When Co3Cu2 [P3m1] is calculated with DFT-PBE, the average volume per atom is 11.3 A^3/atom. We ran DFT-PBEsol on Ga3AlN4 [P3m1] (biaxially strained by +3% in the (0001) plane) and found that its strain-induced change in total energy is 25.46 meV/atom and its average in-plane normal stress (+ tensile, − compressive) is 11.60 GPa. We ran DFT-PBEsol on α-CsReO4 [I41/amd] and found that its length of lattice vector a is 5.907 Å, its lattice parameter c is 14.65 Å, its density is 4.977 g/cm³ and its avg. NN distance r_NN is 1.968 Å. As measured, CsReO4 (orthorhombic H0_4, Pnma) has a density of 4.99 g/cm³. We ran PET-MAD-S 1.6 (machine-learned potential) on Hf2Mo2C3N [R3m] and found that its C44 is 159.0 GPa. We ran PET-MAD-S 1.6 (machine-learned potential) on Mg2BeZn3Te6 [P3m1] (remark: without LO-TO splitting) and found that its ω_max(Γ) is 453 1/cm. When CaTiMn4Si4 [C2/m] is calculated with DFT-PBEsol, the N(E) within ~0.2 eV of E_F is 0.566 states/eV per atom, the DOS spin polarization near E_F is 23.76 % and the largest single-site spin moment (m_max) is 1.879 μB. We ran MACE-MPA-0 (machine-learned potential) on Ca3GaN3 [P4/mmm] and found that its min. optical phonon freq. at Γ (imag. as negative) is 89.77 1/cm. When orthorhombic Ni3Sb is calculated with DFT-PBE, the length of lattice vector a is 4.284 Å, the unit-cell parameter b is 5.332 Å, the lattice parameter c is 4.545 Å, the density is 9.528 g/cm³, the avg. NN distance r_NN is 2.591 Å and the minimum nearest-neighbour distance for Ni is 2.585 Å. Measurements on it find a = 4.301, b = 5.35, c = 4.526 Å (diffraction, on the paper's own axes).